Q: What does r2SCAN give for BaCaH4Ge2O8 [I-4]?
A: The theoretical band gap is 4.84 eV.

In the lab, MgSiN2 (Pna21) shows a band gap of 5.6 eV (X-ray emission and absorption).
Q: What does PBE+D3 give for MgSiN2 [P3m1]?
A: The theoretical band gap is 1.43 eV.

When bulk HfS2 (P-3m1) is measured, the band gap is 2.02 eV (300 K, transmittance and thermoreflectance).
Q: What does HSE06 give for a 2D slab of 1T-HfS2 [P-3m1] (2 layers)?
A: The theoretical band gap is 1.94 eV.

Task: estimate the HSE06 result for Sc2GeSiO7 [Cm].
Answer: theoretical band gap 6.45 eV

Q: What does PBE give for a (110) slab of Fe3CoB2 [Fmm2] (7.2 Å film)?
A: The theoretical band gap is 0.00 eV.

Task: estimate the LDA result for a sheet of HfSSe [P3m1] (1 layer).
Answer: theoretical band gap 0.59 eV

Q: What does PBEsol give for FeB-type YPt [Pnma]?
A: The theoretical band gap is 0.00 eV.

Q: What does PW91 give for a (010) slab of WRuO4 [Cmmm] (3.4 Å film)?
A: The theoretical band gap is 0.00 eV.

Task: estimate the PBE result for a (010) slab of PdTeSe [P21/c] (12.8 Å film).
Answer: theoretical band gap 0.00 eV

Measurements on bulk Ag2Se (P212121) find a band gap of 0.07 eV (approximate).
Q: What does LDA give for a (100) slab of Ag2Se [P212121] (9.0 Å film)?
A: The theoretical band gap is 0.96 eV.

Q: What does HSE06@PBE give for a (11-20) slab of CdZn2Se3 [P3m1] (4.0 Å film)?
A: The theoretical band gap is 3.19 eV.

Q: What does LDA give for a 2D slab of SnGeSb4Te8 [C2/m] (1 layer)?
A: The theoretical band gap is 0.52 eV.

Task: estimate the PBE result for a (101) slab of tetrataenite (NiFe) (16.5 Å film).
Answer: theoretical band gap 0.00 eV

Task: estimate the PBE result for WMo2 [Cmmm].
Answer: theoretical band gap 0.00 eV

Task: estimate the r2SCAN result for a (010) slab of YPb2TaO6 [Amm2] (6.2 Å film).
Answer: theoretical band gap 3.78 eV

Experimentally, Hf0.5Ti0.5O2 (orthorhombic, Pbcn) has an optical gap of 3.42 eV (film, as deposited, indirect allowed transition, XPS Hf:Ti 0.48:0.52, optical absorption).
Q: What does WC give for ordered Hf0.5Ti0.5O2 [I-4m2]?
A: The theoretical band gap is 2.21 eV.